GGA-PBEsol predicts that scheelite-type AgReO4 has a unit cell dimension a of 5.340 Å, a c lattice constant of 11.32 Å, a crystal density of 7.367 g cm⁻³, a mean distance to the closest neighbouring atom of 1.874 Å and an average distance d_avg from Ag to the 8 nearest atoms of 2.516 Å. Measurements on it find a = 5.377, c = 11.801 Å (295 K, neutron powder diffraction) and a density of 7.05 g/cm³ (298 K).
GGA-PBEsol gives the In2 O3 (001) surface (space group C2/c, no. 15) (7.9 Å thick film) a specific surface energy of 0.9 J/m².
SCAN predicts that ordered Hf0.5Ti0.5WO4 (space group P2/m, no. 10) has an electronic density of states near the Fermi level (within about 0.4 eV) of 0.509 states/eV per atom.
GGA-PBEsol predicts that the (010) surface of Nb2Cr2CN (space group P21/m) (6.1 Å film) has a mean distance to the closest neighbouring atom of 2.002 Å, a film thickness measured between the outermost atomic centers of 4.653 Å and a shortest interatomic contact of 1.884 Å.
r²SCAN predicts that the (11-20) surface of NaSnN (space group P63mc) (6.6 Å film) has an ionization energy of 3.5 eV.
PBE+D3(BJ) gives Bi1 Li5 (space group R32, no. 155) an electronic density of states near the Fermi level (within about 0.4 eV) of 0.378 states/eV per atom.
r2SCAN+rVV10 gives a substitutional carbon impurity at the nitrogen site (CN) (site 1 of 2) in B1 N1 (space group P-6m2, no. 187) (4.17% C doping) a unit cell dimension a of 2.510 Å, a c lattice constant of 6.444 Å, a mean dopant–neighbour distance over the 3 closest atoms of 1.509 Å and a ΔV_atom/V_atom of 0.591 %.
HSE gives a two-dimensional crystal of O1-NiO2 (1-layer-thick film) a CBM depth below vacuum of 6.8 eV.
PBE+D3 predicts that the Ge2 Sn1 (010) surface (space group Imm2, no. 44) (6.4 Å film with H-terminated surfaces) has an ionization energy of 4.4 eV.
PBE+D3(BJ) gives a sheet of Ga2TeSe (space group Cm) (3 layers) a mean distance to the closest neighbouring atom of 2.520 Å and a thickness between the outermost atoms of 14.43 Å.
GGA-PBE gives As2 Ga2 In1 P1 (space group Imm2, no. 44) an average volume per atom of 25 A^3/atom.
PW91 predicts that the N2 O1 Ti2 (010) surface (space group Cmc2_1, no. 36) (12.1 Å thick film) has an ionization energy of 4.3 eV.
DFT-LDA gives the Li1 Zn3 (0001) surface (space group P6_3/mmc, no. 194) (4.4 Å thick film) an electronic density of states near the Fermi level (within about 0.2 eV) of 0.433 states/eV per atom.
PBE+D3 predicts that the wurtzite GaN (10-10) surface (11.2 Å thick film) (remark: doubtful: it includes the strain energy of another functional's geometry) has a specific surface energy of 1.9 J/m².
PW91 predicts that the (001) surface of galena (PbS) (14.8 Å thick film) (remark: doubtful: it includes the strain energy of another functional's geometry) has a specific surface energy of 0.2 J/m².
MACE-MPA-0 (machine-learned potential) gives Ge1 Ni1 Pd1 Si1 (space group Pmn2_1, no. 31) a G_VRH of 55.33 GPa and a Hill Young's modulus E_H of 146.4 GPa.
WC predicts that a (100) slab of As2 Ca1 Pd2 (film thickness ~9 Å, plane indexed on the ordered lattice, Si replacing the outermost As atoms) has a workfunction of 3.9 eV.
MACE-MPA-0+D3(BJ) (machine-learned potential) predicts that a substitutional bismuth impurity at the mercury site (BiHg) in ordered Cd0.25Hg0.25Zn0.5Se0.5S0.5 (space group Pm, no. 6) (site fraction 1/4) has a substitutional energy of 0.5 eV.
GGA-PBE gives the cubic Ag2O (111) surface (space group Pn-3m, no. 224) (5.6 Å thick film) a specific surface energy of 0.5 J/m².
PET-OMAD-S (machine-learned potential) predicts that ordered Al0.75In0.25P0.25As0.75 (space group Pmm2, no. 25) has an average volume per atom of 23 A^3/atom.
GGA-PBE predicts that a substitutional molybdenum impurity at the antimony site (MoSb) in ilmenite KSbO3 (site fraction 1/8) (remark: doubtful) has a maximum atom-resolved spin moment of 0.423 Bohr magnetons.
PBE0@PBE predicts that a (10-10) slab of Ga1 P1 (~10 Å thick) has an ionization energy of 6.0 eV.
r²SCAN predicts that the (010) surface of IrPtGe2 (space group Pmn21) (11.0 Å film) (remark: doubtful: it includes the strain energy of another functional's geometry) has a specific surface energy of 2.1 J/m².
WC predicts that La1 Os2 Si2 (space group I4/mmm, no. 139) has an electronic density of states near the Fermi level (within about 0.2 eV) of 0.485 states/eV per atom.